DFT results

tetragonal ordered Ca₀.₅Sr₀.₅SnO₃ [P4/mmm]; MACE-MPA-0+D3(BJ) (machine-learned potential); V/N 13.4 Å^3/atom
SiWO5 [I4mm], at 1.5 GPa; GGA-PBE (remark: doubtful); average electron effective mass 1.10 m₀
ScTi6V [P-6m2]; GGA-PBE; V/N 17.5 Å^3/atom
CrGeSeTe [R3m]; GGA-PBEsol; V/N 21.6 Å^3/atom
Cs2AgSbCl6 double perovskite [Fm-3m], +3.6% shear strain between [110] and [001]; GGA-PBEsol; E(ε) − E(0) 1.067 meV atom⁻¹; τ 0.320 GPa
η-MgZn₂ [P6₃/mmc]; GGA-PBEsol; E_f -0.14 eV atom⁻¹ [experimental value: formation enthalpy = -32.7 kJ/mol (298 K, tin solution calorimetry)]
trigonal Ge₂Si [P3m1]; GGA-PBE; G_Hill 53.14 GPa; modulus of elasticity (Hill average) 127.0 GPa; second-order elastic constant C11 146.7 GPa; second-order elastic constant C12 34.64 GPa; second-order elastic constant C13 26.36 GPa
TiWAl6 [P4/mmm]; EAM (force field) (remark: doubtful: it relaxed to a cell whose proportions differ from the given one's by over 8%); G_Hill 25.18 GPa; modulus of elasticity (Hill average) 68.56 GPa; second-order elastic constant C11 107.7 GPa; second-order elastic constant C12 75.23 GPa; second-order elastic constant C13 69.64 GPa; second-order elastic constant C33 100.1 GPa
orthorhombic phosphorus [Cmce], biaxially strained by -0.5% in the (010) plane; LDA; lowest optical phonon frequency at Γ (imaginary shown as negative) 79.04 cm-1
MnP-type vanadium arsenide, biaxially strained by +3% in the (010) plane; GGA-PBE; cell length a 6.043 Å; b-axis lattice constant 3.245 Å; c lattice constant 6.460 Å; D_calc 6.600 g/cm³; average nearest-neighbour interatomic distance 2.467 Å; shortest bond length from V to its first coordination sphere 2.467 Å [experimental value: VAs (Pnma): a = 5.85, b = 3.366, c = 6.289 Å (powder X-ray diffraction, on the paper's own axes); unstrained VAs (Pnma): density = 6.28 g/cm³]
tetragonal RuCoAl₂ [P4/mmm], biaxially strained by -0.8% in the (001) plane; SevenNet-l3i5 (machine-learned potential); E(ε) − E(0) 1.630 meV atom⁻¹; average in-plane normal stress (+ tensile, − compressive) -2.591 GPa
orthorhombic MgSiAs₂O₈ [Amm2], +2% strain along [010], no Poisson relaxation; HSE06@PBE; theoretical lowest direct band-gap energy E_dir 4.108 eV